Calculated properties

crystal & space group & case & experiment & functional & remark & result \\
\hline
cubic copper bromide CuBr & No. 216 & using the CuCl cell parameters & unstrained CuBr (F-43m): band gap 3.08 eV & HSE06+D3(BJ) & - & computed E_g^dir 2.337 eV \\
pyrochlore Lu2Ti2O7 & Fd-3m & at 8 GPa & - & r²SCAN & - & computed electronic band gap 3.08 eV \\
SrGdAl3O7 melilite & No. 35 & - & - & PBE+U & - & magnetization M 0.58 μ_B/atom \\
Heusler LaCu2In & - & - & volume 20.04 Å³/atom (diffraction) & GGA-PBEsol & - & V/N 19.4 Å³ per atom \\
monoclinic tantalum niobium chromium nitride Ta3NbCr2N6 & No. 6 & ferromagnetic (001) planes stacked antiferromagnetically & - & GGA-PBE & - & DOS within ~0.4 eV of E_F 0.462 states/eV per atom; maximum site-projected spin moment 1.544 μB; E − E(FM start) 48.00 meV per Cr atom \\
alpha-Ga & - & (100)-plane biaxial strain: +3.6% & unstrained Ga (Cmce): volume 19.47 Å³/atom (diffraction) & GGA-PBEsol & - & V/N 20.0 Å³ per atom \\
InGa2Al3Sb6 & P31m & - & - & GGA-PBE & - & G_Hill 26.65 GPa; isotropic Young's modulus in the Voigt–Reuss–Hill (VRH) scheme 66.90 GPa; elastic stiffness coefficient c11 85.29 GPa; elastic stiffness coefficient c12 29.91 GPa; elastic stiffness coefficient c13 20.54 GPa \\
trigonal Re1 Se9 Te1 W1 & No. 156 & - & - & GGA-PBE & doubtful: it includes the strain energy of another functional's geometry & formation energy from the elements 0.17 eV/atom \\
BaSrMgWO6 & F-43m & - & - & LAK & - & computed E_g^dir 3.470 eV \\
trigonal ordered GaP0.5As0.5 & No. 156 & uniaxially strained by +0.8% along [0001] & unstrained GaP0.5As0.5 (alloy, F-43m): band gap 2.0 eV (300 K) & HSE06@PBE & - & computed electronic band gap 1.59 eV \\
GdPtHgMg & F-43m & - & - & MACE-MPA-0 (machine-learned potential) & - & V/N 21.4 Å³ per atom \\
Ca2TiRuO6 & Pmm2 & - & - & HSE06 & doubtful & maximum site-projected spin moment 1.426 μB \\
trigonal manganese zinc telluride Mn2ZnTe3 & No. 164 & - & - & MACE-MPA-0 (machine-learned potential) & - & bulk elastic modulus 47 GPa \\
Y6ScGaN8 & C2/m & +3% uniaxial strain along [010] & - & PET-OMat-S+D3(BJ) (machine-learned potential) & - & V/N 13.6 Å³ per atom \\
trigonal magnesium zinc oxide Mg2ZnO3 & No. 164 & (0001)-plane biaxial strain: -1% & - & PBE0@PBE & - & computed E_g^dir 4.876 eV \\
BaCrO2 & P4/mmm & -3% biaxial strain in the (001) plane & - & GGA-PBE & - & maximum site-projected spin moment 2.541 μB; E(ε) − E(0) 19.70 meV per atom; direction-averaged in-plane stress σ_ip (positive for tension) -6.120 GPa \\
cubic KTaO3 & - & (001)-plane biaxial strain: -2% & unstrained KTaO3 (perovskite, Pm-3m): electron mass 0.8 m_e (density-of-states, Seebeck coefficient) & GGA-PBEsol & - & electron effective mass m* 0.38 m₀ \\
monoclinic Mn-Fe-Pd-Co compound MnFePd3Co3 & No. 10 & +4.5% equibiaxial strain in (010), other strain components zero & - & GGA-PBEsol & - & mean nearest-neighbour distance 2.631 angstrom; minimum first-shell distance around Fe 2.639 angstrom; distance from iron to the furthest atom in its first coordination sphere 2.743 angstrom \\
Al7PAs6 & R3m & +1.2% uniaxial strain along [0001] & - & GGA-PBE & - & V/N 23.3 Å³ per atom \\
Cs2NaFeF6 & Fm-3m & -4.5% biaxial strain in the (001) plane & - & mBJ & - & maximum site-projected spin moment 4.272 μB \\
Pb2 S4 Se3 Si2 Te1 & - & sheet & - & GGA-PBE & - & computed E_g^dir 0.644 eV \\
tetragonal gadolinium nickel germanide GdNi2Ge2 & No. 139 & - & - & PET-OMat-S (machine-learned potential) & - & formation energy from the elements -0.69 eV/atom \\
alpha-Na2MoO4 & - & uniaxially strained by +1% along [001] & - & GGA-PBEsol & doubtful: two programs disagree under PBEsol & directionally averaged hole effective mass (harmonic mean) 5.866 m₀ \\
LiF & Fm-3m & +1.6% uniaxial strain along [001] & - & PET-OMat-S (machine-learned potential) & - & E(ε) − E(0) 0.505 meV per atom; uniaxial stress σ (positive in tension) 1.203 GPa \\